DFT results

Task: estimate the PBEsol0 result for CuPt-ordered Ga0.5Al0.5As (+1.5% uniaxial strain parallel to [0001]) (remark: doubtful: the k-mesh, or the interpolation on it, may be too coarse).
Answer: calculated Eg 2.24 eV

Q: What does PBE+D3 give for Ag6 Bi1 Sn1 (space group Pmm2, orthorhombic) (remark: doubtful: it includes the strain energy of another functional's geometry)?
A: The E_f is 0.03 eV per atom.

Task: estimate the MACE-MPA-0 (machine-learned potential) result for ordered Cd0.2Zn0.8Se (space group I-4m2, tetragonal) (-3% uniaxial strain parallel to [001]).
Answer: mean atomic volume 24.8 Å³/atom

Q: What does LDA give for Au2 Pb1 Sn2 Zn1 (space group R3m, rhombohedral)?
A: The mean atomic volume is 23.2 Å³/atom.

Task: estimate the PBE result for YF3 (space group Pnma).
Answer: mean atomic volume 12.9 Å³/atom
In the lab, it shows a volume of 11.96 Å³/atom (diffraction).

Task: estimate the PET-OMAD-S+D3(BJ) (machine-learned potential) result for Ge2 N4 Si1 (space group P21/m, monoclinic) ((001) in-plane biaxial strain of +1.6%).
Answer: strain-induced change in total energy 6.676 meV atom⁻¹ and avg. in-plane stress (+ = tension) 5.709 GPa

Task: estimate the r²SCAN result for Cd1 S1 (space group P3m1, trigonal) ((0001) in-plane biaxial strain of -1.5%).
Answer: lattice strain perpendicular to the (0001) planes 1.393 %

Task: estimate the PBE result for Mo1 N3 W2 (space group P3m1, trigonal).
Answer: D(E) averaged from about 0.4 eV below to about 0.4 eV above EF 0.695 states/eV per atom